Simulation summary

DFT-r2SCAN run on NaS2F2 (space group C2/m) finished: density of states within about 0.2 eV of the Fermi level = 0.079 states/eV per atom
PET-OMAD-S (machine-learned potential) run on W3TiV2C6 (space group P3m1) finished: formation energy = -0.25 eV per atom
DFT-PBEsol run on rhombohedral BiFeO3 (space group R3c, #161), +1% biaxial strain in the (10-10) plane finished: lowest optical phonon at the zone centre (negative if imaginary) = 86.23 cm⁻¹
r2SCAN+D3(BJ) run on Mg6InSn (space group P-6m2, #187) finished: formation energy = -0.13 eV per atom
AM05 run on GaBr2I (space group P63/mmc, #194) finished: volume = 42.4 Å³ per atom
DFT-PBEsol run on In2Al2N3As (space group Cmm2, #35), at 3 GPa finished: lowest optical phonon at the zone centre (negative if imaginary) = 85.88 cm⁻¹
MS2 run on MgZn3Se2Te2 (space group P3m1), at 8 GPa finished: volume = 23.4 Å³ per atom
DFT-HSE06 run on DyRuAsO (space group P4/nmm, #129) finished: density of states within about 0.2 eV of the Fermi level = 0.172 states/eV per atom, spin polarisation near the Fermi level = -0.98 %, largest spin moment on one atom = 4.936 μB [measured: DyRuAsO (Pmmn): ordered moment = 7.6 μB (polycrystal, for Dy, 1.5 K, neutron powder diffraction)]
DFT-r2SCAN run on AuInS4 (space group C2/m, #12) (remark: without LO-TO splitting) finished: highest zone-center phonon frequency = 348 cm⁻¹
DFT-r2SCAN run on ScGaN2 (space group P2/m, #10) finished: volume = 10.4 Å³ per atom
DFT-r2SCAN run on Pd4Au (space group Immm, #71), +1.5% biaxial strain in the (010) plane finished: longest distance from Pd to its first shell of neighbours = 2.935 Å, strain normal to the (010) plane = -2.562 %
DFT-r2SCAN run on TiFe2Co2Au (space group Imm2, #44), -1% biaxial strain in the (001) plane (remark: doubtful) finished: longest distance from Fe to its first shell of neighbours = 2.398 Å, strain normal to the (001) plane = 0.902 %
DFT-HSE06 run on MgAgAl4 (space group C2/m, #12), +0.8% biaxial strain in the (001) plane finished: lowest optical phonon at the zone centre (negative if imaginary) = 75.40 cm⁻¹
DFT-PBEsol run on Ga2SiS (space group I-42d, #122) finished: shear modulus (Hill average) = 37.02 GPa, Young's modulus (Hill average) = 93.74 GPa, elastic constant C11 = 98.51 GPa, elastic constant C12 = 54.02 GPa, elastic constant C13 = 48.29 GPa
DFT-r2SCAN run on Rh2O3(II)-type In2O3, +1.5% biaxial strain in the (001) plane finished: volume = 12.5 Å³ per atom [measured: unstrained In2O3 (R-3c): volume = 12.61 Å³/atom (diffraction)]
RPA@r2SCAN run on CaSb2 (space group P21/m) (remark: doubtful: it includes the strain energy of another functional's geometry) finished: formation energy = -0.64 eV per atom
DFT-PBEsol run on Pd6Ge2Si (space group P-6, #174) finished: formation energy = -0.64 eV per atom
DFT (LDA) run on FeCoNi2 (space group P4/mmm), +2% biaxial strain in the (001) plane, other dimensions held finished: net magnetic moment = 1.33 μB per atom
r2SCAN+rVV10 run on Sn2As2STe4 (space group P-3m1, #164), on the lattice of Sn2Sb2STe4 finished: lowest optical phonon at the zone centre (negative if imaginary) = -82.27 cm⁻¹
DFT-r2SCAN run on InGa3PSbAs2 (space group Pmm2, #25) finished: volume = 24.9 Å³ per atom
HISS run on Fe2InPb (space group Imm2, #44) (remark: doubtful: it includes the strain energy of another functional's geometry) finished: energy of mixing from FeIn and FePb in the P6/mmm structure = -24.83 meV/atom
DFT-r2SCAN run on MgAg2SnS4 (space group I-4) finished: hole mass (harmonic mean over directions) = 0.579 m_e, shear modulus (Hill average) = 14.94 GPa, Young's modulus (Hill average) = 41.23 GPa, elastic constant C11 = 69.04 GPa, elastic constant C12 = 51.87 GPa
DFT-HSE06 run on BaMgAu2 (space group R-3m, #166) finished: density of states within about 0.2 eV of the Fermi level = 0.432 states/eV per atom, mean Fermi velocity = 7.317 10⁵ m/s, shear modulus (Hill average) = 19.70 GPa, Young's modulus (Hill average) = 51.33 GPa, elastic constant C11 = 82.62 GPa, elastic constant C12 = 38.31 GPa
rVV10 run on Al2Se5 (space group C2/m, #12), -3% uniaxial strain along [010], other dimensions held finished: energy relative to the unstrained cell = 6.832 meV/atom, uniaxial stress, positive in tension = -2.932 GPa
TPSS run on SrSn2Te3 (space group P-3m1, #164) finished: computed smallest direct gap = 0.761 eV
DFT (LDA) run on Tl2MgF4 (space group I4/mmm, #139) finished: mean electron effective mass = 0.39 electron masses
HISS+SOC run on AuZnGaSe3 (space group Cm, #8) finished: computed smallest direct gap = 0.768 eV
WC run on CrTe2 (space group Pa-3, #205) finished: net magnetic moment = 0.92 μB per atom [measured: CrTe2 (P-3m1): saturation moment per atom = 0.7 μB (magnetisation)]
DFT-r2SCAN run on ZnS (space group P3m1, #156), +1% biaxial strain in the (11-20) plane finished: lowest optical phonon at the zone centre (negative if imaginary) = 27.78 cm⁻¹, mean electronic relative permittivity = 5.424, long-wavelength refractive index (mean over directions) = 2.329 [measured: unstrained ZnS (cubic, F-43m): refractive index = 2.4 (at 632 nm, 298 K); unstrained ZnS (phase not stated): electronic permittivity = 5.13 (square of refractive index)]
rMS-RPBEl run on MgPbSeS (space group P1, #1) finished: volume = 27.6 Å³ per atom
DFT-PBEsol run on CsVOBrCl3 (space group P1, #1), +2% biaxial strain in the (100) plane (remark: doubtful) finished: static dielectric constant = 7.3
SevenNet-l3i5 (machine-learned potential) run on ZrAgGa2 (space group P4/mmm, #123) finished: bulk modulus = 93 GPa